Computed values

Within HSE06, a sheet of HfZr2SeS5 is found to have a conduction band minimum below the vacuum level of 4.97 eV.
Within r2SCAN, a (0001) film of Si3N4 (about 7 Å thick, with Sb for the outermost N) is found to have a conduction band minimum below the vacuum level of 3.63 eV.
In the lab, HfO2 (phase not stated) shows an electron affinity of 2.5 eV. A (1 0 0) slab of t-hafnium dioxide (d_slab = 7.2 Å) was studied in PW91, where its conduction band minimum below the vacuum level equals 2.07 eV.
Experimentally, Ta2O5 (phase not stated) has an electron affinity of 3.3 eV. A (0 1 0) slab of tantalum(V) oxide in Pmmn (d_slab = 13.1 Å) was studied in PBE, where its conduction band minimum below the vacuum level equals 4.42 eV.
A (11-20) slab of R8 elemental silicon (H-terminated 7.0 Å slab) was studied in PBEsol, where its conduction band minimum below the vacuum level equals 3.62 eV.
A sheet of BiSbSeTe2 in R3m (2 layers) was studied in optB88-vdW (remark: doubtful), where its conduction band minimum below the vacuum level equals 4.76 eV.
When InSe (layered, R3m) is measured, the electron affinity is 4.45 eV (few layers). Within PBE+D3(BJ), a freestanding sheet of beta-indium(II) selenide (3 monolayers) is found to have a conduction band minimum below the vacuum level of 4.69 eV.
Within PBE, a (0 1 0) slab of InScS3 in Cm (d_slab = 5.7 Å) is found to have a conduction band minimum below the vacuum level of 4.59 eV.
Within PBEsol+D3, a freestanding sheet of BiSbSTe2 in R3m (3 monolayers) (remark: doubtful) is found to have a conduction band minimum below the vacuum level of 4.48 eV.
Within HSE06@PBE, a (10-10) slab of In2AlGa3N6 in P31m (d_slab = 4.9 Å) is found to have a conduction band minimum below the vacuum level of 4.11 eV.
A (1 0 0) slab of TiWO4 in Imm2 (d_slab = 8.0 Å) was studied in PBE, where its conduction band minimum below the vacuum level equals 3.40 eV.
Within r2SCAN, the (11-20) surface of InGaPAs in P3m1 (8.1 Å film) is found to have a conduction band minimum below the vacuum level of 3.72 eV.
Within vdW-DF-cx, a (1 0 0) slab of HgAg2SiTe4 in I-42m (d_slab = 15.5 Å) is found to have a conduction band minimum below the vacuum level of 4.55 eV.
A freestanding sheet of GaIn5Se4S2 in Cm (2 monolayers) was studied in HSE06@PBE (remark: doubtful), where its conduction band minimum below the vacuum level equals 4.29 eV.
In the lab, ZnTe (F-43m) shows an electron affinity of 3.53 eV. Within r2SCAN, the (110) surface of ZnTe in F-43m (13.1 Å film) is found to have a conduction band minimum below the vacuum level of 3.26 eV.
A sheet of InGaSe2 was studied in r²SCAN+D4 (remark: doubtful), where its conduction band minimum below the vacuum level equals 3.95 eV.
Within PBE0@PBE, a sheet of Hf3ZrS4Se4 in P3m1 (2 layers) (remark: doubtful) is found to have a conduction band minimum below the vacuum level of 4.40 eV.
Within WC, a freestanding sheet of boron nitride is found to have a conduction band minimum below the vacuum level of 1.22 eV.
A (1 1 0) slab of CdMgTe2 in I-42d (d_slab = 9.1 Å) was studied in LDA, where its conduction band minimum below the vacuum level equals 3.90 eV.
Within r²SCAN+D3(BJ), a freestanding sheet of Mo3S4SeTe in Cm (2 monolayers) (remark: doubtful) is found to have a conduction band minimum below the vacuum level of 3.87 eV.
A freestanding sheet of PtSnS2Se2 in P2/m (1 ML) was studied in vdW-DF, where its conduction band minimum below the vacuum level equals 4.85 eV.
As measured, Al2O3 (phase not stated) has an electron affinity of 1.92 eV. A (0 1 0) slab of Rh2O3(II)-type aluminium oxide (d_slab = 9.6 Å) was studied in HSE06, where its conduction band minimum below the vacuum level equals 3.39 eV.
Within r2SCAN, a (0 0 1) slab of tetragonal tin(II) fluoride (d_slab = 6.1 Å) is found to have a conduction band minimum below the vacuum level of 2.79 eV.
Within PBEsol, a (1 0 0) slab of magnesium metagermanate in C2/m (d_slab = 12.4 Å) is found to have a conduction band minimum below the vacuum level of 4.99 eV.
Within r²SCAN+rVV10, a freestanding sheet of Sn2S3Se in Cm (1 ML) (remark: doubtful) is found to have a conduction band minimum below the vacuum level of 5.31 eV.
Within PBE+D3(BJ), the (11-20) surface of 2H-SiC in P63mc (7.7 Å film, hydrogen-capped) is found to have a conduction band minimum below the vacuum level of 2.04 eV.
Within PBE, a (0 1 0) slab of AlGa3As4 in Cm (d_slab = 6.1 Å) is found to have a conduction band minimum below the vacuum level of 4.44 eV.
A (0001) slab of scandium(III) oxide in R-3c (d_slab = 9.4 Å) was studied in PBEsol, where its conduction band minimum below the vacuum level equals 3.97 eV.
Se substituting for S in a sheet of GaS (1 in 18) was studied in PBEsol, where its conduction band minimum below the vacuum level equals 3.82 eV.
Experiment gives AlN (phase not stated) an electron affinity of 1.9 eV (clean surface, approximate). A (1 1 0) slab of zinc-blende aluminium nitride (d_slab = 6.2 Å) was studied in RPBE, where its conduction band minimum below the vacuum level equals 3.21 eV.
Within PBEsol, a (11-20) slab of GaInAsSb in P3m1 (d_slab = 4.3 Å) is found to have a conduction band minimum below the vacuum level of 3.69 eV.
A freestanding sheet of yttrium(III) chloride in C2/m (1 ML) was studied in PBE, where its conduction band minimum below the vacuum level equals 3.35 eV.